Calculated properties

Compound & Space group & Case & experimental value & Functional & Remark & Result \\
\hline
AgInCl4 & I-4 & - & - & r2SCAN meta-GGA & doubtful: two programs disagree under PBEsol & lattice constant a 5.625 Å \\
NaCaCO3F & P-6m2 & - & - & TASK & - & mean electron effective mass 1.51 m_e \\
NbAu2 & P6/mmm & - & a = 4.61, c = 2.72 Å (diffraction) & r2SCAN meta-GGA & - & lattice constant a 4.661 Å; lattice constant c 2.744 Å; density 15.66 g/cm³; mean distance to the nearest neighbour 2.709 Å; mean distance from Nb to its 14 nearest neighbours 2.981 Å \\
CuPdNi2Ge2 & P4mm & - & - & MS1 & - & volume 13.1 Å³/atom \\
monoclinic GaAl$_{3}$As$_{3}$Sb & Cm & -1% (100) biaxial strain & - & r2SCAN meta-GGA & - & energy relative to the unstrained cell 2.465 meV/atom; mean in-plane stress, positive in tension -1.648 GPa \\
tetragonal PdNiGe & P4/nmm & +0.75% (110) biaxial strain & - & GGA-PBEsol & - & lowest optical phonon at the zone centre (negative if imaginary) 96.77 cm⁻¹ \\
rhombohedral BaSrAsI & R3m & -0.8% (11$\bar{2}$0) biaxial strain & - & HSE06 hybrid DFT & - & calculated band gap 2.02 eV \\
Ba3PCl3 & Pm-3m & - & - & BEEF-vdW & - & lowest optical phonon at the zone centre (negative if imaginary) 42.17 cm⁻¹ \\
zinc-blende ZnS & - & +2.25% shear, axes [110] and [001] & unstrained ZnS (β, zincblende, F-43m): band gap = 3.84 eV & DFT-LDA & - & calculated smallest direct gap 1.991 eV \\
tetragonal BaMgAl$_{3}$ & I$\bar{4}$m2 & +2% uniaxial deformation along [100], cell otherwise fixed & - & PBEsol+D3(BJ) & - & density of states within about 0.2 eV of the Fermi level 0.356 states/eV per atom; energy relative to the unstrained cell 2.714 meV/atom; uniaxial stress, positive in tension 1.767 GPa \\
tetragonal YAg$_{2}$Zn$_{2}$ & I4/mmm & +1.2% (110) biaxial strain & - & r²SCAN+D3(BJ)-ATM+SOC & - & density of states within about 0.2 eV of the Fermi level 0.498 states/eV per atom \\
orthorhombic Ba$_{2}$NiCu & Amm2 & - & - & HSE06 hybrid DFT & - & calculated band gap 0.00 eV \\
cubic MgYPd$_{2}$ & Fm$\bar{3}$m & - & - & SCAN+rVV10 & - & volume 18.5 Å³/atom \\
rhombohedral AuIrS$_{2}$ & R$\bar{3}$m & - & - & r2SCAN meta-GGA & - & hole mass (harmonic mean over directions) 0.598 m_e \\
rhombohedral InAl$_{4}$N$_{5}$ & R$\bar{3}$m & -1.6% (0001) biaxial strain & - & r2SCAN meta-GGA & - & energy relative to the unstrained cell 10.28 meV/atom; mean in-plane stress, positive in tension -11.35 GPa \\
rhombohedral PdNiSi$_{4}$ & R$\bar{3}$m & - & - & GGA-PBEsol & without LO-TO splitting & highest zone-center phonon frequency 354 cm-1 \\
CsRbMg2P2 & P4mm & - & - & PET-OMAD-S (machine-learned potential) & - & formation energy -0.64 eV/atom \\
AlB2P2Sb & P3m1 & - & - & GGA-PBEsol & - & elastic constant C33 258.5 GPa; elastic constant C44 64.21 GPa; Poisson's ratio (Hill average) 0.219; Vickers hardness (empirical estimate) 11.18 GPa; longitudinal speed of sound in a polycrystal 7.285 km/s; transverse speed of sound in a polycrystal 4.370 km/s \\
Cs2MgI3Cl & Immm & - & - & HSE06 hybrid DFT & - & calculated band gap 4.13 eV \\
tetragonal Zn$_{3}$Y$_{2}$Mn & P4/mmm & - & - & GGA-PBEsol & - & density of states within about 0.4 eV of the Fermi level 0.818 states/eV per atom; spin polarisation near the Fermi level -18.29 %; highest zone-centre vibration of the computed cell 196.4 cm⁻¹; largest spin moment on one atom 3.510 μB \\
cubic LiYAuAl & F$\bar{4}$3m & - & - & r2SCAN meta-GGA & - & hole mass (harmonic mean over directions) 0.303 m_e \\
K2NaH2F & Cm & -2.4% biaxial strain in the (001) plane & - & GGA-PBEsol & - & static dielectric constant 16.7 \\
In4P3As & P3m1 & +0.8% uniaxial strain along [0001] & - & GGA-PBEsol & without LO-TO splitting & highest zone-center phonon frequency 323 cm-1 \\
tetragonal HfRu$_{2}$Ga & P4/mmm & - & - & r2SCAN meta-GGA & - & resistivity from phonons at 300 K (in the basal plane) 13.97 μΩ cm; resistivity from phonons at 300 K (along c) 8.219 μΩ cm; electron-phonon coupling constant λ 0.263; electrons' mean free path at 300 K 10.87 nm \\